Compound & Symmetry & Case & Method & Remark & Cell volume per atom [Å^3/atom] & measured \\
\hline
TiMn₂B₄ & Immm & - & DFT-PBEsol & - & 8.3 & - \\
Pb2SO & Pmma & - & N12 & - & 21.3 & - \\
Cu2FeAlO4 & P-3m1 & +1% biaxial strain in the (10-10) plane & DFT-PBEsol & - & 9.9 & - \\
ZnAl₄As₄Se & R3m & - & DFT-HSE06 & - & 23.0 & - \\
chalcopyrite CuGaTe2 & I-42d & +1% uniaxial strain along [110] & DFT-HSE06 & - & 27.8 & - \\
Ba₂ZnWO₆ (barium zinc tungstate) & Fm-3m & - & DFT-PBEsol & - & 13.2 & volume 13.37 Å³/atom (diffraction) \\
kyanite (Al₂SiO₅) & - & -2.4% (100) biaxial strain & PET-OMat-S+D3(BJ) (machine-learned potential) & - & 9.0 & unstrained Al2SiO5 (P-1): volume 9.19 Å³/atom (diffraction) \\
K₂IrCl₂Br₄ & I4/mmm & - & DFT-PBEsol & - & 27.8 & - \\
Fe₄TiSi₃ & P4/mmm & -2% (001) biaxial strain & DFT-r2SCAN & - & 10.4 & - \\
AuCu3-type YTl3 & Pm-3m & - & DFT-PBEsol & - & 25.5 & volume 25.71 Å³/atom (diffraction) \\
TeAsI & P2₁/m & - & r2SCAN+D3(BJ) & - & 32.9 & - \\
Ta₂Si₂CGe₃ & Cmm2 & - & DFT-PBEsol & - & 17.2 & - \\
Zr₃Pt₂NiGe₃ & P3m1 & +1% (11-20) biaxial strain & r2SCAN+SOC & - & 18.9 & - \\
Sb4Te3 & R-3m & - & rev-vdW-DF2 & - & 32.2 & volume 31.50 Å³/atom (293 K, diffraction) \\
MgGeN2 & R-3m & +0.5% uniaxial strain along [1-100] & TM & - & 9.5 & - \\
Zr₄Ni₄LiAg & P4/mnc & - & SOGGA & - & 16.0 & - \\
PbSiC₃ & R3m & - & rev-vdW-DF2 & - & 12.6 & - \\
TaMoSSe₃ & P-3m1 & external pressure of 8 GPa & BEEF-vdW & - & 19.0 & - \\
MnIr₃O₈ & R-3m & +1% strain applied along the [11-20] axis & rev-vdW-DF2 & - & 11.7 & - \\
AlB₇N₈ & Imm2 & - & rev-vdW-DF2 & - & 9.7 & - \\
Cs₂InCl₅ & P4/mmm & - & DFT-r2SCAN & - & 36.0 & - \\
Hg₂Zn₂SeTe₃ & P3m1 & - & DFT-PBEsol & - & 29.9 & - \\
Mn₅Al₆ & Immm & - & DFT-r2SCAN & doubtful & 14.2 & - \\
Pt4Cd2InGa & P4/mmm & - & DFT-PBEsol & - & 16.3 & - \\